Simulation summary

compound  symmetry  theory  result  observed
iridium triiodide  C2/m, monoclinic  hybrid DFT (HSE06)  theoretical band gap 2.25 eV  band gap = 1.49 eV (powder, 295 K, diffuse reflectance)
Na2NbSbO6  Imma  DFT (r2SCAN)  formation energy -2.19 eV per atom  -
Y2Re2Si2B  I4/mmm  DFT (r2SCAN)  density 8.22 g/cm³; energy above competing phases 115 meV/atom; cohesive energy 6.11 eV/atom  -
CsBr7  R-3m  HSEsol  theoretical least direct gap 2.27 eV; density 2.43 g/cm³; energy above competing phases 124 meV/atom  -